formula, space group, case, theory, result, measured
Ga6ThTe8, P-3m1, -, r2SCAN+D4, ΔEf -0.55 eV atom⁻¹, -
Sc4As2S3, P-3m1, -, r2SCAN+rVV10, volume per atom 21.1 Å3/atom, -
NbO(AsO4), Cc, "neutral O vacancy, O-rich", r2SCAN, E_f 2.30 eV, -
CuBS2, I-42d, -, HSE06, calculated band-gap energy 2.74 eV, "optical gap = 3.61 eV (at an unstated temperature, by diffuse reflectance, on a powder)"
Th3Au4Sn4, I-42m, -, r2SCAN, density ρ 10.31 g cm⁻³; E_compound − E_competing phases 133 meV per atom; E_coh per atom 4.60 eV atom⁻¹, -
WMoO6, Pmn21, -, r2SCAN+U, total magnetic moment per atom 0.00 μ_B/atom, -
V3Pd21In8, Fm-3m, -, r2SCAN, volume per atom 16.0 Å3/atom, -
KNb2O5, Cmmm, -, r2SCAN, density ρ 5.07 g cm⁻³; E_compound − E_competing phases 27 meV per atom; E_coh per atom 6.25 eV atom⁻¹; N(EF) 0.20 per eV per atom, -
Mg3Zn11O14, Cm, -, r2SCAN+rVV10, total magnetic moment per atom 0.00 μ_B/atom, -
Pb2MgSe3, Pnma, -, HSE06, calculated direct gap Eg^dir 2.18 eV; calculated band gap including spin-orbit coupling 1.74 eV, -
Ti3B20O6N20, P1, -, HSE06, calculated direct gap Eg^dir 2.13 eV, -
cesium metaborate, R-3m, -, r2SCAN+rVV10, calculated direct gap Eg^dir 6.07 eV, -
calcium thiosilicate, Pnma, -, HSE06, calculated direct gap Eg^dir 4.25 eV, -
Mg13InTe7Se7, R3, -, HSEsol, ΔEf -1.11 eV atom⁻¹, -
Rb2Na4Ba6Sr3Te12, R3, -, vdW-DF-cx, density ρ 4.69 g cm⁻³; E_compound − E_competing phases 85 meV per atom, -
Mn5Rh4Au4Sn(001) surface, Pmmn, -, r2SCAN, E_ads(H) from r2SCAN -0.10 eV; E_ads(O) from r2SCAN 1.94 eV; hydrogen adsorption energy minus oxygen adsorption energy with the r2SCAN meta-GGA functional -2.04 eV, -
Zn2PtO4, Imma, -, r2SCAN, volume per atom 11.2 Å3/atom, -
Sr7Sc16CrSe32, P-1, -, HSEsol, density ρ 4.48 g cm⁻³; E_compound − E_competing phases 47 meV per atom, -
Cr3Ir2Au2, P4/mmm, -, r2SCAN, density ρ 14.93 g cm⁻³; E_compound − E_competing phases 38 meV per atom; E_coh per atom 4.66 eV atom⁻¹; N(EF) 0.78 per eV per atom, -
Bi2O5(31-1) surface, C2/c, -, r2SCAN, surface energy γ 0.39 J m-2, -
TiCr2(211) surface, Fd-3m, spin-paired calculation, r2SCAN, surface energy γ 3.34 J m-2, -
CsCl-type RhBe, -, -, r2SCAN, ΔEf -0.63 eV atom⁻¹, -
HoCoSi, Pnma, -, r2SCAN, bulk elastic modulus 102 GPa, -
Sr5GdYAl(BO3)6, P1, -, r2SCAN, ΔEf -3.10 eV atom⁻¹, -